First-principles data

[rev-vdW-DF2] Ge2SiC (space group P-6m2), at 1.5 GPa: volume = 20.1 Å³ per atom
[SevenNet-l3i5 (machine-learned potential)] AuIn2Sb2 (space group P-3m1): volume = 25.6 Å³ per atom
[PET-OMAD-S (machine-learned potential)] Mg2AsI (space group R3m), +3% biaxial strain in (0001), no Poisson relaxation (remark: without LO-TO splitting): highest zone-center phonon = 332 cm⁻¹
[r²SCAN+D3(BJ)] TiMo3S8 (space group P-6m2), (0001) biaxial strain, ε = -3%: energy relative to the unstrained cell = 30.00 meV/atom, mean in-plane stress, positive in tension = -9.066 GPa
[DFT (PBE)] Ti2AlN (space group P63/mmc), (0001) biaxial strain, ε = -3%: density of states within about 0.2 eV of the Fermi level = 0.450 states/eV per atom, energy relative to the unstrained cell = 26.78 meV/atom, mean in-plane stress, positive in tension = -11.42 GPa
[MACE-MPA-0 (machine-learned potential)] InGaN2 (space group P3m1), uniaxial strain ε = +1% along [11-20]: energy relative to the unstrained cell = 0.680 meV/atom, uniaxial stress, positive in tension = 1.580 GPa
[r2SCAN meta-GGA] α-HGaO2 (space group Pnma): computed band gap = 4.32 eV; vs experiment: HGaO2 (Pnma): band gap = 4.9 eV (nanostructure, UV-vis absorption)
[PET-OMAD-S (machine-learned potential)] Al4AsP3 (space group P-43m): volume = 21.0 Å³ per atom
[DFT (PBE)] Fe4Al13Si4 (space group F-43m): lattice constant a = 10.75 Å
[DFT (PBEsol)] CoNi2Cu2 (space group R-3m): lattice constant a = 2.471 Å, lattice constant c = 30.43 Å, density = 9.391 g/cm³, mean distance to the nearest neighbour = 2.449 Å, shortest distance from Cu to its first shell of neighbours = 2.471 Å, longest distance from Cu to its first shell of neighbours = 2.529 Å
[DFT (PBE)] Ti3NiSi4 (space group Pm): lattice constant a = 4.967 Å, lattice constant b = 3.831 Å, lattice constant c = 6.109 Å, density = 4.590 g/cm³, mean distance to the nearest neighbour = 2.439 Å, β of the conventional cell = 101.7 °
[DFT (PBEsol)] GaAl2N3 (space group P-3m1), +1.2% biaxial strain in the (10-10) plane (remark: without LO-TO splitting): highest zone-center phonon = 745 cm⁻¹
[rev-vdW-DF2] GeBi2Sb2S7 (space group P-3m1): electron effective mass = 0.22 electron masses
[PET-MAD-S 1.6 (machine-learned potential)] Li5CuCl6 (space group C2/m): formation energy = -1.81 eV per atom
[MS2] 1T-TaSe2 (space group P-3m1), at the lattice parameters of HfSe2: density of states within about 0.2 eV of the Fermi level = 0.737 states/eV per atom, mean Fermi velocity = 3.933 10⁵ m/s
[DFT (PBE)] Gd2MnAlO6 (space group R-3), 16 GPa: lattice constant a = 5.331 Å, lattice constant c = 12.57 Å, density = 7.928 g/cm³, mean distance to the nearest neighbour = 1.949 Å, shortest distance from Al to its first shell of neighbours = 1.862 Å, longest distance from Al to its first shell of neighbours = 1.862 Å
[PET-OMat-S (machine-learned potential)] ThPb2 (space group P4/nmm) (remark: without LO-TO splitting): highest zone-center phonon = 110 cm⁻¹
[HSE06@PBE] ZnSnO2 (space group P4mm): computed band gap = 2.23 eV
[r2SCAN meta-GGA] CoCuSbP (space group P3m1), +2% biaxial strain in the (11-20) plane: density of states within about 0.2 eV of the Fermi level = 0.491 states/eV per atom, mean Fermi velocity = 5.346 10⁵ m/s, energy relative to the unstrained cell = 5.888 meV/atom, mean in-plane stress, positive in tension = 2.949 GPa
[GFN1-xTB (tight binding)] PtS2 (space group P-3m1), (0001) biaxial strain, ε = +2%: volume = 16.3 Å³ per atom; vs experiment: unstrained PtS2 (P-3m1): volume = 18.26 Å³/atom (diffraction)
[DFT (PBEsol)] CoAsO3 (space group R3c): formation energy = -0.99 eV per atom
[rigid-ion Morse (force field)] SnGeO4 (space group Pmn21), (010) biaxial strain, ε = -1%: energy relative to the unstrained cell = 2.621 meV/atom, mean in-plane stress, positive in tension = -3.977 GPa
[DFT (PBE)] Si (space group C2/m), uniaxial strain ε = +1.2% along [100]: volume = 21.5 Å³ per atom; vs experiment: unstrained Si (Fd-3m): volume = 20.02 Å³/atom (diffraction)
[GFN1-xTB (tight binding)] ZrPtS2Se2, isolated sheet (remark: doubtful: this method may have relaxed the cell to another structure than the given one): electron effective mass = 0.72 electron masses